First-principles data

mBEEF predicts that 2H-GaCuO2 (space group P63/mmc, hexagonal) has a volume of 11.0 Å³/atom. Experiment gives GaCuO2 (R-3m) a volume of 11.32 Å³/atom (diffraction). PBEsol+D3(BJ) predicts that BiBa2SbO6 (space group R-3, rhombohedral) (-2% (0001) biaxial strain) has a volume of 15.3 Å³/atom. Experiment gives unstrained BiBa2SbO6 (R-3) a volume of 15.66 Å³/atom (diffraction). PET-OMat-S+D3(BJ) (machine-learned potential) predicts that HP1-SiS2 (+0.8% axial strain in the [010] direction) has a volume of 22.3 Å³/atom. In experiments on unstrained SiS2 (I-42d), the volume is 21.34 Å³/atom (diffraction). GGA-PBEsol gives Mg6GeO8 (space group Fm-3m) (-4.5% biaxial strain in the (001) plane) a volume of 9.3 Å³/atom. B1WC gives RbCl2 (space group I4/mmm, tetragonal) a volume of 36.1 Å³/atom. HSE predicts that Y3MgN (space group Pm-3m, cubic) has a volume of 23.2 Å³/atom. MACE-MPA-0 (machine-learned potential) predicts that TlCdCsCl6 (space group P312, trigonal) (-1.5% (0001) biaxial strain) has a volume of 36.8 Å³/atom. SevenNet-l3i5 (machine-learned potential) gives InAuPtBa (space group R3m, rhombohedral) a volume of 27.7 Å³/atom.